Simulation summary

## LiCa2PO (P4/mmm)
DFT (PBEsol) results
formation energy: -1.8 eV/atom

## scandium digermanide (Cmcm), ε_biax = +2% in the (001) plane
hybrid DFT (HSE06) results
remark: without LO-TO splitting
highest zone-center phonon frequency: 269 cm-1

## L12 Rh3Nb
HSE12 results
density of states within about 0.2 eV of the Fermi level: 0.310 states/eV per atom
mean Fermi velocity: 7.523 10⁵ m/s

## PbLaO2Cl (P2_1/m)
DFT (r2SCAN) results
hole mass (harmonic mean over directions): 1.641 m_e

## Ru3NiNb8 (C2/m)
DFT (r2SCAN) results
formation energy: -0.1 eV/atom

## ordered PbS0.8Te0.2 (P3m1)
MACE-MPA-0 (machine-learned potential) results
volume: 36 Å³/atom

## Al2ZnPdSr (I4mm)
DFT (r2SCAN) results
volume: 20 Å³/atom

## dicobalt nitride (Pnnm), +1.8% shear deformation between [001] and [100]
DFT (r2SCAN) results
density of states within about 0.2 eV of the Fermi level: 0.793 states/eV per atom
energy relative to the unstrained cell: 1.074 meV/atom
shear stress: 2.135 GPa

## GaAuNiSr (R3m)
HSE03 results
calculated band gap: 0.0 eV

## ordered AlAs0.75Sb0.25 (P3m1)
DFT (PBEsol) results
transverse speed of sound in a polycrystal: 2.995 km/s
elastic Debye temperature: 342.7 K

## Sc6O (P-31m)
TPSS results
volume: 21 Å³/atom

## BiTe2 (P-1)
PBEsol+D3(BJ) results
calculated band gap: 0.0 eV

## CaMgPtGaO6 (R3)
MACE-MPA-0 (machine-learned potential) results
elastic constant C44: 49.65 GPa
highest zone-centre vibration of the computed cell: 612.8 cm⁻¹
energy of mixing from Mg2PtGaO6 and Ca2PtGaO6 in the R3 structure: 34.19 meV/atom
Poisson's ratio (Hill average): 0.346
longitudinal speed of sound in a polycrystal: 5.767 km/s
transverse speed of sound in a polycrystal: 2.799 km/s

## AlCuZr (P6_3/mmc)
DFT (PBEsol) results
density of states within about 0.2 eV of the Fermi level: 0.852 states/eV per atom
shear modulus (Hill average): 64.75 GPa
Young's modulus (Hill average): 165.7 GPa
elastic constant C11: 223.8 GPa
elastic constant C12: 75.46 GPa
elastic constant C13: 98.91 GPa

## KRbSe (F-43m)
PET-OMat-S (machine-learned potential) results
shear modulus (Hill average): 6.64 GPa
Young's modulus (Hill average): 17.26 GPa
elastic constant C11: 25.43 GPa
elastic constant C12: 8.84 GPa
elastic constant C44: 5.72 GPa
Poisson's ratio (Hill average): 0.300

## ordered RbAgSe0.5Te0.5 (P-6m2), ε_biax = -3% in the (10-10) plane
DFT (PBEsol) results
energy relative to the unstrained cell: 9.142 meV/atom
mean in-plane stress, positive in tension: -1.646 GPa

## ordered BeCd0.5Zn0.5Te2 (I-4)
mTASK results
calculated smallest direct gap: 3.112 eV

## AlRu3Ti2 (P4/mmm), ε_biax = +2.4% in the (001) plane
DFT (r2SCAN) results
lattice constant a: 3.121 Å
lattice constant c: 8.938 Å
density: 8.126 g/cm³
mean distance to the nearest neighbour: 2.653 Å
shortest distance from Al to its first shell of neighbours: 2.653 Å
longest distance from Al to its first shell of neighbours: 2.653 Å

## germanium monoselenide (Pmn2_1)
hybrid DFT (HSE06) results
calculated smallest direct gap: 1.112 eV
experiment: GeSe (orthorhombic layered, Pnma): smallest direct gap 1.21 eV (300 K, photoreflectance)

## HgLiKSe2 (I-4m2)
evGW0@r2SCAN results
calculated smallest direct gap: 1.723 eV

## Zn3SeTe2 (P63mc)
PET-MAD-S 1.6 (machine-learned potential) results
shear modulus (Hill average): 25.64 GPa
Young's modulus (Hill average): 65.80 GPa
elastic constant C11: 86.18 GPa
elastic constant C12: 35.15 GPa
elastic constant C13: 27.48 GPa
elastic constant C33: 102.8 GPa

## WCoF6 (R-3)
PBEsol+SOC results
density of states within about 0.2 eV of the Fermi level: 0.701 states/eV per atom
largest spin moment on one atom: 2.395 μB
largest orbital moment on one atom, in size: 0.441 μB

## InNa3I6 (R-3)
DFT (PBEsol) results
elastic Debye temperature: 112.0 K

## scandium mononitride (P4_2/mnm)
DFT (LDA) results
calculated band gap: 1.9 eV
experiment: ScN (Fm-3m): band gap 0.9 eV